Computed values

crystal, space group, system, theory, mean atomic volume [Å³/atom], experimental value
In3GaP2As2, Cm, biaxially strained by +0.8% in the (010) plane, WC, 26.1, -
B1 LaP, -, biaxially strained by +1.5% in the (001) plane, PET-OMAD-S (machine-learned potential), 27.6, unstrained LaP (Fm-3m): volume 27.34 Å³/atom (diffraction)
GaAlAs2, P3m1, at 20 GPa, LDA, 18.6, -
In3Al3PAs5, P3m1, -, PBE, 25.9, -
PbSnSbF, Amm2, -, rev-vdW-DF2, 26.7, -
Sc2InGaN4, Cmmm, -, SevenNet-0 (machine-learned potential), 11.5, -
Zn2SSe, Cm, biaxially strained by +0.5% in the (100) plane, MACE-MPA-0 (machine-learned potential), 22.1, -
CrO3, Ama2, -, PBE+D3(BJ), 14.6, volume 14.71 Å³/atom (diffraction)